DFT results

[DFT-r2SCAN] IrPtGe (space group P-62m): volume per atom = 15.1 Å3/atom
[PBE0-1/3] orthorhombic PtCa2O4 (space group No. 65): computed minimum direct band gap = 5.123 eV
[WC] monoclinic SnCsFBr2 (space group No. 11) (remark: doubtful): hole conductivity effective mass (directional harmonic mean) = 0.976 mₑ
[DFT-PBEsol] Sc2GaAlN4 (space group P2/m): volume per atom = 10.0 Å3/atom
[DFT-r2SCAN] orthorhombic Cs2SeF2Br3Cl (space group No. 42): mean high-frequency relative permittivity = 3.187, static refractive index n(0) averaged over directions = 1.785
[DFT-r2SCAN] tetragonal Ga3PdBa (space group No. 107): volume per atom = 21.9 Å3/atom
[DFT-r2SCAN] tetragonal PbHgCu2S4 (space group No. 121), +1% biaxial strain in the (001) plane: strain perpendicular to the (001) plane = -1.405 %
[MS2] tetragonal ordered MnIn0.5Ga0.5 (space group No. 123), on the lattice of Ti2InGa: average DOS within approximately ±0.2 eV of the Fermi level = 0.757 states/eV per atom, average electron speed at the Fermi level = 3.811 10⁵ m/s, electron spin polarization in an energy window around EF = -44.26 %, maximum site-projected spin moment = 3.513 μ_B
[DFT-PBEsol] rhombohedral GaNi2La (space group No. 166): heat of formation = -0.51 eV/atom
[DFT-PBEsol] TiAl2Si (space group I-4m2): softest optical mode frequency at q = 0 (negative if unstable) = 208.8 cm⁻¹
[DFT-HSE06] cubic CuRh2Nb (space group No. 225): softest optical mode frequency at q = 0 (negative if unstable) = 180.4 cm⁻¹
[DFT-r2SCAN] orthorhombic TaKO3 (space group No. 65) (remark: doubtful: two programs disagree under PBEsol): static relative permittivity = 98.0; vs experimental value: TaKO3 (cubic perovskite, Pm-3m): static permittivity = 4000 (ceramic, 10 K, LCR meter dielectric spectroscopy)
[DFT-r2SCAN] rhombohedral AlZn3Mg2 (space group No. 166), -1.6% biaxial strain in the (0001) plane: average DOS within approximately ±0.2 eV of the Fermi level = 0.311 states/eV per atom, average in-plane normal stress (+ tensile, − compressive) = -1.721 GPa
[GFN1-xTB (tight binding)] hcp Ag (space group P63/mmc), +1% biaxial strain in the (11-20) plane: energy relative to the unstrained structure = 1.708 meV atom⁻¹, average in-plane normal stress (+ tensile, − compressive) = 1.454 GPa
[PET-MAD-S 1.6 (machine-learned potential)] hexagonal LuRbTe2 (space group No. 194): arithmetic mean of the Voigt and Reuss shear moduli = 20.89 GPa, isotropic Young's modulus in the Voigt–Reuss–Hill (VRH) scheme = 51.17 GPa, elastic stiffness coefficient c11 = 59.88 GPa, elastic stiffness coefficient c12 = 15.45 GPa, elastic stiffness coefficient c13 = 17.80 GPa, elastic stiffness coefficient c33 = 56.90 GPa
[MACE-MPA-0 (machine-learned potential)] triclinic CdZn3As4O14 (space group No. 1): highest Gamma-point phonon wavenumber of the calculated cell = 887.6 cm⁻¹
[r2SCAN+rVV10] trigonal SnAlTe3 (space group No. 162), +1% biaxial strain in the (0001) plane: computed VBM–CBM gap = 0.65 eV
[PBE0-1/3] tetragonal Zn2Ba2AsSbF2 (space group No. 99), -1% uniaxial strain along [100]: computed VBM–CBM gap = 1.69 eV
[DFT-PBEsol] rhombohedral NbTiCN (space group No. 166): intrinsic resistivity at 300 K = 24.1 μΩ cm
[DFT-r2SCAN] rhombohedral ordered BaTe0.25Se0.75 (space group No. 166): average electron effective mass = 0.41 mₑ
[PET-MAD-S 1.6 (machine-learned potential)] Zn3Cd3Se2Te4 (space group P3m1): arithmetic mean of the Voigt and Reuss shear moduli = 17.73 GPa, isotropic Young's modulus in the Voigt–Reuss–Hill (VRH) scheme = 46.86 GPa, elastic stiffness coefficient c11 = 65.64 GPa, elastic stiffness coefficient c12 = 31.31 GPa, elastic stiffness coefficient c13 = 28.30 GPa, elastic stiffness coefficient c33 = 89.40 GPa
[r2SCAN+D3(BJ)-ATM] tetragonal GaHg2CuS4 (space group No. 82): volume per atom = 21.7 Å3/atom
[DFT-r2SCAN] monoclinic W4Zn3CdO16 (space group No. 3), +2% biaxial strain in the (100) plane: static relative permittivity = 19.7
[SevenNet-l3i5 (machine-learned potential)] rhombohedral Nb3TaHf2N6 (space group No. 155): heat of formation = -1.32 eV/atom